Calculated properties

Formula  Space group  Case  lab value  Method  Remark  Result
Zr2SeS  C2/c  -  -  r2SCAN meta-GGA  -  D(E) averaged from about 0.4 eV below to about 0.4 eV above EF 0.574 states/eV per atom
RaAgSH  P4/nmm  -  -  r2SCAN meta-GGA  -  bulk modulus B0 45 GPa
YBiO4  I4_1/amd  -1.6% biaxial strain in the (001) plane  -  HSE06 hybrid DFT  -  calculated minimum direct band gap 2.456 eV
CsTlZn2P2  P-3m1  -  -  DFT (PBEsol)  doubtful  average electronic part of the relative permittivity 12.51; directionally averaged long-wavelength refractive index 3.537
Pd9Ni2Au  P4/mmm  at 9 GPa  -  DFT (PBEsol)  -  V/N 13.6 Å3/atom
C4H8N3O4P  P1  -  -  LMBJ  doubtful  conduction-band effective mass 7.62 m_0
TiRhPtCu  Pmmm  -  -  PET-OMat-S (machine-learned potential)  -  V/N 14.1 Å3/atom
Sn2BO3Br  P321  -  -  vdW-DF3-opt2  -  conduction-band effective mass 0.88 m_0
Cs2NbO3F  I4mm  on the lattice of Rb2NbO3F  -  r2SCAN meta-GGA  -  reciprocal of the direction-averaged inverse hole effective mass 1.626 m_0
Ag7Al  Fmmm  +3% shear strain between [010] and [100]  -  optB88-vdW  -  calculated energy band gap 0.00 eV
Rh5Pd4  I4/mmm  -  -  r2SCAN meta-GGA  -  D(E) averaged from about 0.2 eV below to about 0.2 eV above EF 1.940 states/eV per atom
LaCu6As2  P4/mmm  -  -  r2SCAN meta-GGA  -  cell parameter a 3.998 Å; c 8.748 Å; mass per unit volume 7.955 g/cc; average distance from each atom to its closest neighbor 2.530 Å
C10H10Cl2HgN6O2  P-1  at 6 GPa  C10H10Cl2HgN6O2 (P-1) at ambient pressure: volume 11.54 Å³/atom (298 K, diffraction)  r2SCAN+rVV10  -  V/N 8.9 Å3/atom
CoRu2Pd  P4/mmm  -  -  r2SCAN meta-GGA  -  D(E) averaged from about 0.2 eV below to about 0.2 eV above EF 1.125 states/eV per atom; ⟨vF⟩ 3.741 10⁵ m/s; DOS spin polarization near EF -2.82 %; highest spin moment of any atom 1.595 μ_B
HfCrPt6  P4/mmm  -  -  r2SCAN meta-GGA  -  net magnetic moment μ 0.41 μ_B/atom
Co2Ag3Cu2  C2/m  -  -  DFT (PBEsol)  -  calculated energy band gap 0.00 eV